Computed values

MgCuP (Pnma), +2% biaxial strain in the (100) plane, other dimensions held; PBEsol; mean NN distance: 2.485 angstrom; shortest center-to-vertex distance in the P coordination polyhedron: 2.422 angstrom; maximum distance from P to its first-shell neighbors: 2.781 angstrom
monoclinic W2V2S5Te3 (Cm, monoclinic); PBE+D3(BJ); average DOS within approximately ±0.4 eV of the Fermi level: 0.472 states/eV per atom
tetragonal ZrO2, +2.4% (001) biaxial strain; SevenNet-l3i5 (machine-learned potential) (remark: without LO-TO splitting); top zone-centre optical mode: 603 cm^-1 [experiment: unstrained ZrO2 (tetragonal, P42/nmc): highest zone-centre phonon = 648 cm⁻¹ (powder, Raman spectroscopy)]
monoclinic ZrGeSiO6 (P2, monoclinic); PBEsol; atomic volume: 18.3 Å3/atom
TiNbAlC (P-6m2), +1.6% biaxial strain in the (0001) plane; rev-vdW-DF2; calculated band gap: 0.00 eV
tetragonal NiRh2 (I4/mmm, tetragonal), fixed NiCu2 cell; PBEsol; average DOS within approximately ±0.2 eV of the Fermi level: 1.414 states/eV per atom; avg. Fermi velocity v_F: 4.026 10⁵ m/s; direction-averaged Drude plasma frequency: 8.508 eV; ħω_p,ab: 8.427 eV; Drude ħω_p (c-axis component): 8.669 eV; orientation-averaged ρλ product: 3.498 10⁻¹⁶ Ω m²
Mg3ZnO4 (R-3m); PBEsol; atomic volume: 9.4 Å3/atom
trigonal Mo2SSe2Te (P3m1, trigonal), +1.5% (0001) biaxial strain, out-of-plane dimension fixed; LDA; calculated minimum direct energy gap: 1.295 eV
hexagonal Ga2AlBi3 (P63mc, hexagonal); PET-OMat-S (machine-learned potential); modulus of rigidity (Hill average): 19.45 GPa; E_VRH: 49.48 GPa; C11: 63.34 GPa; C12: 25.11 GPa; C13: 18.43 GPa; C33: 74.90 GPa
trigonal ordered HgSe0.5Te0.5 (P3m1, trigonal); RPBE; atomic volume: 35.4 Å3/atom
beta-AgBiSe2, +3% uniaxial deformation along [0001]; PBE; strain energy: 2.829 meV/atom; uniaxial stress (+ tensile, − compressive): 1.223 GPa
CoRu (P63/mmc); rSCAN; average DOS within approximately ±0.2 eV of the Fermi level: 1.198 states/eV per atom; spin polarisation of the electronic states near the Fermi level: 2.93 %; maximum atom-resolved spin moment: 1.781 μ_B
rhombohedral LaLuAl2O6 (R3, rhombohedral), +1% (0001) biaxial strain; optB88-vdW; calculated minimum direct energy gap: 5.265 eV
CsCl-type TiCu, CsCl-type input structure; PBEsol (remark: doubtful); average DOS within approximately ±0.2 eV of the Fermi level: 0.985 states/eV per atom; spin polarisation of the electronic states near the Fermi level: -7.76 %
cubic MoAg (Pm-3m, cubic); EAM (force field) (remark: doubtful: the cell is unstable against strain in DFT); modulus of rigidity (Hill average): 78.68 GPa; E_VRH: 210.7 GPa; C11: 291.5 GPa; C12: 181.8 GPa; C44: 100.2 GPa; ν_H: 0.339
cubic CeOTe (F-43m, cubic); r²SCAN; atomic volume: 25.1 Å3/atom